InPO4·H2O (P-1): calculated and measured properties

Volume. Calculations give 10.32 Å³/atom with PET-MAD-S 1.6 (machine-learned potential), 10.33 Å³/atom with r2SCAN, 10.35 Å³/atom with PBEsol, 10.49 Å³/atom with HSE06, 10.09 Å³/atom with r²SCAN+rVV10, 10.8 Å³/atom with PBE and 10.19 Å³/atom with the RPA on the volume (on r²SCAN's orbitals). In the lab it is 10.28 Å³/atom (diffraction).

Density. Calculations give 4.17 g/cm³ with r²SCAN+rVV10, 4.003 g/cm³ with HSE06, 4.07 g/cm³ with r2SCAN and 3.89 g/cm³ with PBE. Measurements give 4.088 g/cm³ (triclinic, calculated from X-ray cell).